Simulation summary

At the r2SCAN+D3(BJ) level, Al$_{2}$GeSe (I$\bar{4}$2d, no. 122) (-2.4% biaxial strain in the (001) plane) shows a mean atomic volume of 22.8 Å3/atom.
At the PET-MAD-S 1.6 (machine-learned potential) level, AgInSe$_{2}$ (P4$_{2}$/m, no. 84) (+0.5% uniaxial strain along [100]) shows a mean atomic volume of 33.5 Å3/atom. When unstrained AgInSe2 (I-42d) is measured, the volume is 27.27 Å³/atom (diffraction).